Simulation summary

Co3Fe in Pmm2 | LDA | density of states within about 0.2 eV of the Fermi level: 1.395 states/eV per atom | mean Fermi velocity: 1.893 10⁵ m/s | spin polarisation near the Fermi level: -23.46 % | largest spin moment on one atom: 2.205 μB
ZnCu2SiSe4 in I-4 | HSE06 | theoretical smallest direct gap: 1.929 eV [lab value: ZnCu2SiSe4 (wurtz-stannite, Pmn21): smallest direct gap = 2.35 eV (300 K)]
Fe2LaGeSi in P4/nmm | PBE | largest spin moment on one atom: 2.150 μB
Mo2ZnCdO8 in P2, (100) in-plane biaxial strain of +1.6% | PBEsol | lattice constant a: 4.757 Å | lattice constant b: 5.934 Å | lattice constant c: 5.018 Å | density: 5.835 g/cm³ | mean distance to the nearest neighbour: 1.871 Å | shortest distance from Zn to its first shell of neighbours: 2.006 Å
tetragonal FeS | r2SCAN+rVV10 | bulk modulus: 58 GPa [lab value: FeS (troilite, P-62c): bulk modulus = 82 GPa (single crystal, 298 K, DAC XRD compression)]
Se in Pmma, (001) in-plane biaxial strain of -3% | r2SCAN+D4 | density of states within about 0.2 eV of the Fermi level: 0.380 states/eV per atom | mean Fermi velocity: 10.83 10⁵ m/s
MoZrSiGe in P4/mmm | PET-OMAD-S (machine-learned potential) (remark: without LO-TO splitting) | top optical phonon: 323 cm⁻¹
AlGa2Sb3 in P3m1 | PBEsol+D3(BJ) | elastic constant C33: 111.7 GPa | elastic constant C44: 27.98 GPa
ZrI4 in C2/c, (001) in-plane biaxial strain of -2.25% | PBEsol | theoretical smallest direct gap: 1.544 eV
L12 Pt3Sn in Pm-3m, at 2 GPa | LDA (VWN) | theoretical band gap: 0.00 eV
CoGe2 in Cmce, 4 GPa | PBEsol | lattice constant a: 10.69 Å | lattice constant b: 5.551 Å | lattice constant c: 5.552 Å | density: 8.238 g/cm³ | mean distance to the nearest neighbour: 2.423 Å | shortest distance from Ge to its first shell of neighbours: 2.418 Å [lab value: CoGe2 (face-centered orthorhombic) at ambient pressure: density = 7.5 g/cm³]
rhombohedral Al4C3, under uniaxial strain of -1% in the [0001] direction | PBE | volume: 11.6 Å³ per atom [lab value: unstrained Al4C3 (R-3m): volume = 11.42 Å³/atom (diffraction)]
Pb3ZnS2Se2 in Cm | r2SCAN | energy of formation: -0.59 eV per atom
BiWI in P-6m2 | PBEsol (remark: doubtful: it includes the strain energy of another functional's geometry) | energy of formation: 0.51 eV per atom
MoTaTe4 in P-6m2 | LDA | density of states within about 0.2 eV of the Fermi level: 0.565 states/eV per atom
Ni5CoO6 in P-3m1 | PET-OMat-S (machine-learned potential) | lowest optical phonon at the zone centre (negative if imaginary): 82.11 cm⁻¹